Computed values

* tetragonal CsAuI₃ perovskite in I4/mmm: HSE06, corrected for spin-orbit coupling calculated electronic band gap 1.32 eV; vs observed: band gap = 1.31 eV (mixed-valence double perovskite, direct)
* orthorhombic lead hafnium oxide in Pbam: BLYP E_form -2.63 eV atom⁻¹
* FeB-type TiSi in Pnma: optB86b-vdW cell volume per atom 14.8 Å3/atom
* cadmoselite (cadmium(II) selenide): r2SCAN0 clamped-ion dielectric permittivity ε(∞) 5.61; vs observed: electronic permittivity = 5.8 (optical dielectric constant)
* wurtzite magnesium telluride in P6₃mc: HSE06 hybrid DFT calculated electronic band gap 3.29 eV; vs observed: band gap = 3.49 eV (β, wurtzite, direct)
* cotunnite-type SrH2 in Pnma: rev-vdW-DF2 E_form -0.63 eV atom⁻¹; vs observed: formation enthalpy = -42.3 kcal/mol, or -0.611 eV/atom (distorted PbCl2 type)
* Ca₃Al₂Si₃O₁₂ in Ia3̄d: revPBE unit-cell edge length a 12.047 Å; vs observed: a = 11.85 Å (garnet, synthetic, anhydrous)
* Sm2Ti2O5S2 in I4/mmm: SCAN unit-cell edge length a 3.809 Å, unit-cell parameter c 23.069 Å; vs observed: a = 3.819, c = 22.964 Å (diffraction)
* 1T-palladium ditelluride: r2SCAN+rVV10 E_form -0.35 eV atom⁻¹; vs observed: formation enthalpy = -75.75 kJ/mol, or -0.2617 eV/atom (298.15 K, solution calorimetry)
* rock-salt niobium(IV) carbide: BEEF-vdW longitudinal sound speed cl 8.59 km s⁻¹, speed of sound (shear) 5.13 km s⁻¹, characteristic Debye temperature Θ 750 K; vs observed: Debye temperature = 637 K (NaCl type, 298 K, diffraction, X-ray Debye-Waller factors)
* β-yttrium trifluoride: B3LYP calculated electronic band gap 10.10 eV
* alpha-niobium(IV) oxide in I4₁/a: RPBE (remark: of the electrons alone, at long wavelengths) RI 3.41, optical anisotropy Δn 0.183
* potassium cadmium cyanide in Fd3̄m: DFT (PBE) calculated electronic band gap 6.02 eV
* mullite-type BiMn₂O₅: AM05 orientation-averaged shear modulus G 73.3 GPa, Young's modulus of a randomly oriented polycrystal 189 GPa, ν_iso 0.289, C11 174 GPa, C12 108 GPa, C13 92.5 GPa
* Aurivillius-phase strontium bismuth niobium oxide in Cmc2₁: PET-MAD, harmonic, on a structure that the potential relaxed and DFT didn't (remark: without LO-TO splitting) highest phonon wavenumber at q = 0 (without LO–TO splitting) 847 cm^-1
* potassium tantalum oxide in Pm3̄m: r2SCAN+D4 E_form -2.96 eV atom⁻¹; vs observed: formation enthalpy = -1408 kJ/mol (perovskite, powder, calorimetry)
* LiH in Fm-3m: r2SCANh clamped-ion dielectric permittivity ε(∞) 3.79; vs observed: electronic permittivity = 3.6 (NaCl type, infrared reflectivity oscillator fit)
* A15 V₃Sn: B3LYP (remark: in its own antiferromagnetic order) net magnetization 0.00 μB per atom
* Pd2HfIn in Fm-3m: r2SCAN meta-GGA energy required to separate the solid into free neutral atoms 4.97 eV atom⁻¹
* potassium iodide in Fm3̄m: DFT (PBE) highest Γ-point phonon frequency including LO-TO splitting 127 cm^-1, wavenumber of the LO mode at the zone centre 127 cm^-1; vs observed: zone-centre LO phonon = 139 cm⁻¹ (rock-salt, single crystal, from assignment of second-order Raman spectra)
* NaCl-type ytterbium monotelluride: DFT-LDA C33 138 GPa, C44 21.6 GPa, C66 21.6 GPa
* BeAlSiO4(OH) in P21/c: r2SCAN0 E_form -2.85 eV atom⁻¹; vs observed: formation enthalpy = -2533 kJ/mol (euclase, 298 K)
* wurtzite AlN in P63mc: optB88-vdW C33 368 GPa, C44 115 GPa, C66 128 GPa; vs observed: C33 = 390 GPa, C44 = 120 GPa (wurtzite, 300 K), C66 = 131 GPa (single crystal, ultrasonic pulse-echo)
* Bi₃(TeO₆)(BO₃) in P6₃, at the r2SCAN geometry: PBE0 calculated smallest valence-to-conduction band separation at the same k-point 4.84 eV